First-principles data

Y4Zr [I4/m, tetragonal] by SevenNet-l3i5 (machine-learned potential) → formation enthalpy 0.07 eV per atom
BaAgAl2 [R-3m, rhombohedral] by PET-OMat-S (machine-learned potential) → cell volume per atom 27.3 Å^3/atom
CsTiO6I [P312, trigonal] by DFT (PBEsol) → cell volume per atom 17.3 Å^3/atom
Ti3Sn [Pm-3m, cubic], under biaxial strain of +1.6% in the (001) plane by DFT (PBEsol) → lowest optical-branch frequency at the BZ center (negative for an imaginary mode) 154.0 cm^-1
Ni2Co3Pd [P-6m2, hexagonal], under biaxial strain of -1.5% in the (11-20) plane by PET-OMat-S (machine-learned potential) → cell volume per atom 11.5 Å^3/atom
BaCu4As2 [Cmmm, orthorhombic], under biaxial strain of +2.4% in the (100) plane by r²SCAN+SOC → DOS near EF (about ±0.2 eV) 0.351 states/eV per atom
Ga2Al2PAs3 [Fmm2], +1.5% biaxial strain in the (001) plane, other dimensions held by B1WC → computed band-gap energy 1.91 eV
Mg2CdO3 [P-3m1, trigonal], under biaxial strain of -0.8% in the (10-10) plane by PET-MAD-S 1.6 (machine-learned potential) → cell volume per atom 10.4 Å^3/atom
LiHfPtAl [F-43m, cubic] by DFT (r2SCAN) → cell volume per atom 15.5 Å^3/atom
Ca2ThS4 [Cmmm, orthorhombic] by DFT (LDA) → cell volume per atom 25.7 Å^3/atom
Hg2PtCu3 [P-3m1] by DFT (PBEsol) → DOS near EF (about ±0.2 eV) 0.324 states/eV per atom, modulus of rigidity (Hill average) 43.46 GPa, Young's modulus E in the Hill approximation 120.7 GPa, elastic tensor component C11 289.8 GPa, elastic tensor component C12 148.0 GPa, elastic tensor component C13 110.2 GPa
Li4RaSb2 [R-3m, rhombohedral] by HSEsol → lowest optical-branch frequency at the BZ center (negative for an imaginary mode) 61.32 cm^-1
B2 CoGa by DFT (r2SCAN) → lattice parameter a 2.844 Å, D_calc 9.287 g/cm³, mean nearest-neighbour distance 2.463 Å, average distance from Ga to its 8 nearest neighbors 2.463 Å; vs observed: a = 2.878 Å (diffraction)
CuNiBi2In8 [I4/mmm, tetragonal] by DFT (PBEsol) → compression modulus 54 GPa
BaCaAuP [F-43m, cubic] by TM → CBM effective mass 0.15 m₀
Cd6SSe2Te3 [Pm, monoclinic] by MACE-MPA-0 (machine-learned potential) (remark: without LO-TO splitting) → highest optical phonon frequency at Γ 237 cm^-1